HSE predicts that KSeO₄ [P1̄, no. 2] has a computed band gap of 5.40 eV.
In experiments on SiO2 (P42/mnm), the optical gap is 8.75 eV (single crystal, 290 K, optical absorption threshold). r2SCAN-L gives stishovite (silicon dioxide) [P4₂/mnm, no. 136] a computed band gap of 5.89 eV.
HLE17 gives BaYFe₂O₅ [P4/mmm, no. 123] a computed band gap of 0.00 eV.
HSE12s gives K2IrBr6 [Fm-3m] a computed band gap of 0.00 eV.
HSE predicts that CeNF [R3̄m, no. 166] (sheared by +3.6% between the [11̄00] and [0001] axes) has a computed band gap of 2.19 eV.
GGA-PBEsol gives Ca₂AlCrF₁₀ [P1̄, no. 2] (external pressure of 3 GPa) a computed band gap of 1.94 eV.
HISS predicts that Ag₂SnGeSi₂P₆ [P1, no. 1] (P1 configuration, 50% heteroatomic pairs) (remark: doubtful) has a computed band gap of 0.63 eV.
GGA-PBEsol gives Sr₂Rh₂Pt [Immm, no. 71] a computed band gap of 0.00 eV.
HSE predicts that inverse perovskite Ti₃InN (under biaxial strain of +1.2% in the (111) plane) has a computed band gap of 0.00 eV.
HSE gives ZnTl₃AsSe₄ [P1, no. 1] a computed band gap of 0.74 eV.
GGA-PBEsol predicts that BaSrAl₂F₁₀ [C2, no. 5] (constrained to the BaSrGa₂F₁₀ lattice) has a computed band gap of 6.49 eV.
PBEsol+DMFT gives BaSrMnO₄ [I4mm, no. 107] a computed band gap of 1.03 eV.
HSE predicts that YGaI₂Cl₂ [P1̄, no. 2] (under biaxial strain of +2% in the (001) plane) has a computed band gap of 2.59 eV.
BLYP predicts that InGeP [P6₃mc, no. 186] has a computed band gap of 0.00 eV.
HSE06+D3(BJ) predicts that SnBr2I2 [C2/c] has a computed band gap of 3.07 eV.
rev-vdW-DF2 gives VNbO₄ [P4̄m2, no. 115] a computed band gap of 0.00 eV.